Simulation summary

Cs2NaIrCl6 (Fm-3m); r2SCANh; calculated minimum direct energy gap 2.824 eV
gallium antimonide, at p = 4 GPa; HSE06 hybrid DFT; calculated minimum direct energy gap 1.241 eV [experimental value: GaSb (zincblende, F-43m) at ambient pressure: band gap 0.81 eV (4 K)]
MgCu2S2 (P-3m1); HSE06 hybrid DFT; calculated minimum direct energy gap 2.169 eV
BeCdGe2As4 (I-4), +1% uniaxial strain parallel to [001]; rev-vdW-DF2; calculated minimum direct energy gap 0.262 eV
La2ZnO4 (I4/mmm); HSE06 hybrid DFT; calculated minimum direct energy gap 2.962 eV; hole eff. mass (directional harmonic avg.) 0.693 mₑ; polycrystalline shear modulus in the Voigt-Reuss-Hill approximation 58.42 GPa; isotropic Young's modulus in the Voigt–Reuss–Hill (VRH) scheme 153.1 GPa; C11 229.0 GPa; C12 162.2 GPa
MgZn2O3 (P-4m2); HSE06 hybrid DFT; calculated minimum direct energy gap 2.963 eV [experimental value: MgZn2O3 (alloy, P63mc): band gap 3.99 eV (film, optical transmission)]
Sn2Si3 (R-3m); HSE12s+SOC; calculated minimum direct energy gap 0.296 eV
KRbAg2O4 (Amm2), at p = 7.5 GPa; HSE06 hybrid DFT; calculated minimum direct energy gap 2.702 eV
NaAgF6 (R-3m), at p = 1.5 GPa; r2SCAN meta-GGA; calculated minimum direct energy gap 1.718 eV
Ca2SnF8 (C2/m); DFT (PBEsol); calculated minimum direct energy gap 4.748 eV
Li2MgZnSb2 (P-4m2); DFT-LDA (remark: doubtful: the result may owe much to the strain of another method's geometry); calculated minimum direct energy gap 0.714 eV
stannite copper cadmium tin selenide (I-42m), +4.5% uniaxial strain parallel to [001]; HSE06 hybrid DFT; calculated minimum direct energy gap 0.683 eV; ΔE vs. the undeformed cell 6.432 meV/atom; σ (uniaxial, tension positive) 1.899 GPa [experimental value: unstrained Cu2CdSnSe4 (stannite, I-42m): band gap 0.94 eV (direct)]
La2CuAsS5 (Ima2), constrained to the La2CuSbS5 lattice; HSE06 hybrid DFT; calculated minimum direct energy gap 2.499 eV
BiAsTe2S (P2/m); revTPSS; calculated minimum direct energy gap 0.265 eV
InAl2PAs2 (P3m1); TM; calculated minimum direct energy gap 1.240 eV
CsRbMg3SiAs4 (P2), shear strain of +4.5% between the [010] and [100] directions; DFT-LDA; calculated minimum direct energy gap 1.099 eV
ilmenite-type zinc metastannate (R-3), (0001) plane strained biaxially by +1.5%; HSE06 hybrid DFT; calculated minimum direct energy gap 3.292 eV [experimental value: unstrained ZnSnO3 (R-3): optical gap 3.7 eV (at an unstated temperature, by optical absorption)]
calcium metavanadate (C2/m), -0.5% uniaxial strain parallel to [001]; LAK; calculated minimum direct energy gap 3.380 eV
GaS (Pnnm); HSE06 hybrid DFT; calculated minimum direct energy gap 2.939 eV [experimental value: GaS (hexagonal layered, P63/mmc): smallest direct gap 3.1 eV]
NaLiZnSnSe4 (Pc); HSE06 hybrid DFT; calculated minimum direct energy gap 2.503 eV; hole eff. mass (directional harmonic avg.) 0.587 mₑ
CaBeSi2N4 (I-4); B3PW91; calculated minimum direct energy gap 5.036 eV
Na2SrSbH (P4/mmm), constrained to the Na2CaSbH lattice; MN12-SX; calculated minimum direct energy gap 1.787 eV
Mg4CdZnO6 (P-3m1); AM05; calculated minimum direct energy gap 2.227 eV
NaRbBi2S4 (C2); PBEsol+D3(BJ); calculated minimum direct energy gap 1.113 eV